* monoclinic KGaGeSe₂S₂ (#5): r²SCAN+D3(BJ) atomic volume 27.0 A^3/atom
* tetragonal SrAuAl₃ (#107): PET-OMAD-S (machine-learned potential) atomic volume 21.0 A^3/atom
* trigonal RbNaAsH (#156): PET-OMat-S (machine-learned potential) atomic volume 27.6 A^3/atom
* rhombohedral Sn₃S (#167): MS1 atomic volume 25.7 A^3/atom
* monoclinic AgInTe₂O₈ (#12): PBEsol atomic volume 16.1 A^3/atom
* orthorhombic SrMg₂Bi₂ (#69): HSE06 atomic volume 31.0 A^3/atom
* orthorhombic YCuSnS₃ (#40): BEEF-vdW atomic volume 22.5 A^3/atom
* monoclinic AgAlSTe (#9): HSE06 atomic volume 25.7 A^3/atom
* orthorhombic Ag₂In (#63): r²SCAN+rVV10 atomic volume 18.5 A^3/atom
* rhombohedral LuScB₂O₆ (#148), -1% axial strain in the [0001] direction: CAM-B3LYP atomic volume 10.6 A^3/atom
* tetragonal Al₃PSb₂ (#119): r2SCAN atomic volume 26.2 A^3/atom
* MgSnF6 (R-3): PET-OMat-S (machine-learned potential) atomic volume 14.7 A^3/atom
* monoclinic GaAl₃N₃As (#6): PET-OMAD-S (machine-learned potential) atomic volume 13.2 A^3/atom
* tetragonal IrPtSn₄ (#123), ε_biax = +1.6% in the (001) plane: PBEsol atomic volume 22.1 A^3/atom
* Cd2SnSiBi4 (I-4): SevenNet-l3i5 (machine-learned potential) atomic volume 38.1 A^3/atom
* rhombohedral NiB₄ (#166), ε_biax = +2% in the (0001) plane: r2SCAN atomic volume 7.5 A^3/atom
* cubic NaSrAs (#216): MS2 atomic volume 30.9 A^3/atom; vs measured: NaSrAs (P-62m): volume 27.04 Å³/atom (diffraction)
* cubic ZrAu₂Al (#225): r2SCAN atomic volume 18.0 A^3/atom
* hexagonal MgLaCu₂ (#194): r2SCAN (remark: doubtful: it relaxed to a cell whose proportions differ from the given one's by over 8%) atomic volume 20.9 A^3/atom
* rhombohedral Li₂YO₆I (#148), P = 8 GPa: SevenNet-0+D3(BJ) (machine-learned potential) atomic volume 11.0 A^3/atom
* MnAu2Ga (Fm-3m), -1.2% uniaxial strain along [110]: r²SCAN+rVV10 atomic volume 16.1 A^3/atom
* tetragonal Ba₄MgZn₃Ge₄ (#121): PBEsol atomic volume 25.9 A^3/atom
* triclinic Ga₄Te₃Se₃ (#1), P = 8 GPa: PBEsol atomic volume 23.1 A^3/atom
* monoclinic Ba₂Cu₂HfSe₃S₂ (#12): HISS atomic volume 24.2 A^3/atom
* WAlO4 (C2/m), -0.5% biaxial strain in the (010) plane: r2SCAN atomic volume 9.8 A^3/atom; vs measured: unstrained WAlO4 (C2/m): volume 9.78 Å³/atom (diffraction)
* tetragonal SrMg₂PtCd (#107): OFR2 atomic volume 23.8 A^3/atom
* cubic ZrRuCoGa (#216): r2SCAN atomic volume 14.5 A^3/atom
* tetragonal HfAu₄Al₃ (#123): PET-OMat-S (machine-learned potential) atomic volume 17.3 A^3/atom
* rhombohedral FrKBr₂ (#166): r2SCAN atomic volume 43.4 A^3/atom
* trigonal Ga₂NAs (#156), ε_biax = -1% in the (0001) plane: r2SCAN atomic volume 16.4 A^3/atom
* cubic CrSn₄ (#229): PBEsol atomic volume 24.4 A^3/atom
* Sn2TiTe6 (C2/m): rev-vdW-DF2 atomic volume 31.6 A^3/atom